DFT results

Ti$_{2}$AlN MAX phase
functional: r2SCAN, for the best-conducting or the mean polarisation
remark: above a zero of ε1 at 0.78 eV that is too damped to count
energy ħω_pl of the lowest plasma resonance (highest-conductivity or mean polarisation): 15.35 eV

NeCaF$_{2}$ (#225)
functional: r2SCAN meta-GGA
bulk modulus: 83 GPa

KTa$_{2}$S$_{4}$ (potassium tantalum sulfide) (#25)
functional: r2SCAN+rVV10, from the optical spectrum
Drude plasma frequency: 2.07 eV

YAsS (#62)
functional: r2SCAN meta-GGA
heat of formation: -1.79 eV per atom

Y$_{2}$Al$_{2}$O$_{5}$Cl$_{2}$ (#139)
functional: r2SCAN+D4
average volume per atom: 15.2 Å³ per atom

KNaAgPS$_{4}$ (#82)
functional: r2SCAN meta-GGA
ρ: 2.87 g/cm3
energy relative to the most stable decomposition products: -6 meV/atom

γ′-Fe$_{3}$PtN
functional: r2SCAN, from the Fermi surface
mean plasma energy ħω_p: 4.00 eV

Bi2Sn2Se5 (C2/m)
functional: HSE06 hybrid DFT
theoretical E$_{g}$: 0.43 eV

Bi$_{2}$Te$_{3}$ (bismuth telluride) (#166)
functional: PBE, of the electrons alone
optical refractive index: 4.916
double refraction: 1.307
experimental value: refractive index = 9.2

SrF$_{2}$ (strontium fluoride) (#189)
functional: r2SCAN meta-GGA
ρ: 4.78 g/cm3
energy relative to the most stable decomposition products: 33 meV/atom
cohesive energy: 5.39 eV per atom
experimental value: SrF2 (Fm-3m): cohesive energy = 367.1 kcal/mol; SrF2 (fluorite, Fm-3m): density = 4.24 g/cm³

K$_{2}$Pd$_{3}$Te$_{4}$ (potassium palladium telluride) (#70)
functional: r2SCAN meta-GGA
heat of formation: -0.71 eV per atom

CaCS3 (R-3c)
functional: HSE06, of the electrons alone, at long wavelengths
double refraction: 0.413
optical refractive index: 2.051

WMoTe4 (P-6m2)
functional: r2SCAN meta-GGA
m$_{h}$* along the heaviest direction: 1.56 m_0
energy separation between the highest and second-highest valence bands at the VBM k-point: 0.29 eV
minimum CB to CB+1 separation ΔE$_{min}$ around the CBM: 0.50 eV
minimum splitting between the top two valence bands near the VBM: 0.14 eV
average effective mass of the heavier carrier (r2SCAN): 0.77 m_0
contrast in directionality between electrons and holes from r²SCAN: 2.6

BaCdGa (P-6m2)
functional: DFT-LDA
theoretical E$_{g}$: 0.00 eV

CaBeSi (calcium beryllium silicide) (#187)
functional: anisotropic Eliashberg theory in PBEsol
superconducting critical temperature T$_{c}$ (anisotropic Migdal–Eliashberg): 1.0 K

LiI (lithium iodide) (#186)
functional: G0W0@r2SCAN
minimum direct gap from r²SCAN-based G₀W₀: 6.80 eV
minimum direct gap minus fundamental gap from G0W0 on top of r2SCAN: 0.00 eV
experimental value: LiI (P63mc): optical gap = 6.12 eV (film, exciton spectrum)

Li$_{3}$PbSb$_{3}$Te$_{7}$ (#146)
functional: HSE06 hybrid DFT
theoretical minimum vertical gap between the valence and conduction bands: 1.05 eV

TaAl (P4/mmm)
functional: r2SCAN meta-GGA
total magnetic moment per atom: 0.00 Bohr magnetons per atom

Tc$_{3}$C (technetium carbide) (#166)
functional: r2SCAN meta-GGA
heat of formation: 0.10 eV per atom

Rh-Pb-Sn compound Rh$_{3}$PbSn$_{2}$ (#191)
functional: r2SCAN meta-GGA
ρ: 10.50 g/cm3
energy relative to the most stable decomposition products: -23 meV/atom
cohesive energy: 4.67 eV per atom
electronic density of states at the Fermi level N(E$_{F}$): 0.28 per eV per atom

Rb$_{4}$SrCd$_{4}$O$_{7}$ (rubidium strontium cadmium oxide) (#15)
functional: r2SCAN meta-GGA
total magnetic moment per atom: 0.00 Bohr magnetons per atom

NH$_{4}$BiI$_{4}$ (#5)
functional: HSE06+D3
heat of formation: -0.47 eV per atom

ReAlSi (Pnma)
functional: time-dependent r2SCAN
main EELS peak energy (TDDFT): 21.7 eV

LiPdAlSi (lithium palladium aluminum silicide) (#216)
functional: r2SCAN meta-GGA
average 700–1350 nm optical absorption per particle volume for a small spherical nanoparticle in water: 6.2 μm² per μm³
average 400–700 nm optical absorption per particle volume for a small spherical nanoparticle in water: 8.9 μm² per μm³